According to HSE06@PBE, Ba2 F3 H3 Na2 (#115) has a calculated VBM–CBM gap of 4.5 eV.

According to HSE06, Cd1 Hg1 Te2 (#156) (ε_biax = -1% in the (0001) plane) has a calculated VBM–CBM gap of 0.4 eV.

According to PBE+D3(BJ), Ge1 O4 Sn1 (#14) (ε_biax = +1.6% in the (001) plane, all other strains zero) has a calculated VBM–CBM gap of 0.5 eV.

At the PBE0@PBE level, M'-YTaO4 (P2/c) shows a calculated VBM–CBM gap of 6.7 eV. Measurements on it find an optical gap of 5.1 eV (at an unstated temperature, from absorption and luminescence, on a powder).

According to LDA, a freestanding sheet of Bi1 Sb1 Te3 (both in-plane lattice constants changed by +1.6%) has a calculated VBM–CBM gap of 0.6 eV.

According to HSE06@PBE, Al1 In3 N4 (#8) has a calculated VBM–CBM gap of 1.3 eV.

At the AM05 level, CdS (P63mc) (at 4.5 GPa) shows a calculated VBM–CBM gap of 1.2 eV. As measured, CdS (cubic, F-43m) at ambient pressure has a band gap of 2.48 eV.

According to LAK, N2 Nb1 Ta1 (#174) (ε_biax = -1% in the (0001) plane) has a calculated VBM–CBM gap of 0.0 eV.

At the GW (G₀W₀@PBE) level, ZrSnS3Se (P3m1) shows a calculated VBM–CBM gap of 1.0 eV.

According to PBE+D3(BJ), Ga3 In5 S2 Se6 (#156) (uniaxial strain ε = -0.8% along [0001]) has a calculated VBM–CBM gap of 0.5 eV.

At the LDA level, Sr2ZrTiO6 (P4/mmm) shows a calculated VBM–CBM gap of 2.3 eV.

At the MS2 level, AgCu (P4/mmm) shows a calculated VBM–CBM gap of 0.0 eV.

According to LDA, As1 In2 N1 (#115) (same cell size and shape as In2NP) has a calculated VBM–CBM gap of 0.0 eV.

At the PBE0@PBE level, Ge2 N4 Si1 (#160) (ε_biax = +1.5% in the (0001) plane) shows a calculated VBM–CBM gap of 3.7 eV.

According to PBE, Ag2 In1 (#25) has a calculated VBM–CBM gap of 0.0 eV.

According to HSEsol, Cd3 S2 Se1 (#44) has a calculated VBM–CBM gap of 1.7 eV.